Calculated properties

According to r²SCAN, the (110) face of ZrMo3B2C2 (#38) has a surface energy per unit area of 2.02 J/m2. At the r2SCAN+rVV10 level, Bi2ClF5 (#11) shows a modulus of rigidity (G) of 26 GPa and an elastic modulus of 66 GPa. According to r²SCAN, NbMn2B4 (niobium manganese boride) (#71) has a K0 of 254 GPa. At the r²SCAN level, MnAl4 (I4/m) shows a cell volume per atom of 14.8 Å³/atom. According to r²SCAN, MoRhP (molybdenum rhodium phosphide) (#62) has a net spin moment of 0.00 μB per atom. At the r²SCAN level, the (010) face of MnCo6Al5 intermetallic (#65) shows a work function φ of 4.88 eV. At the PBEsol+DMFT at 600 K with a fixed double counting level, Ti8Rh7Al15 intermetallic (#44) shows a magnetic-ion character at the poorer band edge in DMFT, set to 0 if gapless or if a wide band determines the gap of 0.00 %. According to GGA-PBEsol, the (103) face of ThNi5P2 (thorium nickel phosphide) (#71) (spin polarisation off) has a work function φ of 4.29 eV. According to HSE, Sb2TeSe2 (#160) has a theoretical minimum direct band gap of 0.64 eV and a theoretical band gap with SOC of 0.33 eV. At the r2SCAN+U level, Mn3WO6 (manganese tungsten oxide) (#148) shows a K0 of 138 GPa. At the G0W0 from r2SCAN, with r2SCAN's spin-orbit correction level, CdAlSbTe (#160) (light: lamp, lifetime: 1, gap: G0W0, bands: semilocal) shows a theoretical bandgap of the PV cell absorber of 1.69 eV. At the r²SCAN level, Ni2GaAs (P21/c) shows a ρ_calc of 8.11 g/cm^3, an energy relative to competing phases of 26 meV per atom, a cohesive energy of the solid of 4.09 eV atom⁻¹ and a DOS at EF of 0.31 per eV per atom. At the GGA-PBEsol level, the (010) face of TiV5 intermetallic (#12) shows a work function φ of 4.68 eV. At the GGA-PBEsol level, the (30-31) surface of LaVGe3 (P63/mmc) shows a surface energy per unit area of 1.35 J/m2. At the r²SCAN level, FeRh6B3 (iron rhodium boride) (#36) shows a maximum magnetic moment on an individual atom of 3.10 μ_B, a magnetic polarization J of 0.50 T, a magnitude of the spin polarization at the Fermi level of 22 % and an energy of the lowest non-ferromagnetic order relative to the ferromagnetic state of 12.9 meV per magnetic atom. Measurements on FeRh6B3 (alloy, P63mc) find a saturation moment per atom of 0.36 μB (magnetisation measurement). According to r²SCAN, the (113) face of Ti4MoCo intermetallic (#38) has a surface energy per unit area of 2.21 J/m2.